1. GaInSb<sub>2</sub> (space group P3m1, no. 156), (11-20) facet, 4.5 Å thick film: LDA CBM depth below vacuum 3.96 eV
2. Al<sub>4</sub>PAs<sub>2</sub>Sb (space group Pm, no. 6): GGA-PBE theoretical widest DOS gap near the Fermi level E<sub>F</sub> 0.980 eV, theoretical E<sub>LUMO</sub> − E<sub>HOMO</sub> 0.980 eV
3. Nb<sub>2</sub>AsP (space group Imm2, no. 44), (010) facet, 5.1 Å thick film: PW91 D(E) averaged from about 0.2 eV below to about 0.2 eV above E<sub>F</sub> 0.938 states/eV per atom
4. FeNi, (001) slab, slab thickness ca. 8 Å, Miller indices {311} in the underlying cubic lattice, Ru substitution at the outermost Fe positions: GGA-PBEsol D(E) averaged from about 0.2 eV below to about 0.2 eV above E<sub>F</sub> 1.288 states/eV per atom, near-E<sub>F</sub> spin polarization -18.97 %, largest local spin magnetic moment μ<sub>spin</sub> 2.634 Bohr magnetons
5. hexagonal diamond Si (space group P63/mmc), (11-20) surface, 5.7 Å film, hydrogen-capped: HSE VBM depth below vacuum 5.69 eV
6. RhTi (space group P-6m2, no. 187): PET-MAD-S 1.6 (machine-learned potential) atomic volume 15.1 Å³/atom [measured: RhTi (P4/mmm): volume = 14.60 Å³/atom (diffraction)]
7. ZnMgO<sub>2</sub>, (001) slab, roughly 11 Å in thickness, outermost Zn sites occupied by Cu: GGA-PBE D(E) averaged from about 0.2 eV below to about 0.2 eV above E<sub>F</sub> 0.218 states/eV per atom
8. AgLiF<sub>2</sub> (space group P4/mmm, no. 123): SevenNet-0 (machine-learned potential) mixing enthalpy with respect to Pm-3m AgF and Pm-3m LiF 144.4 meV per atom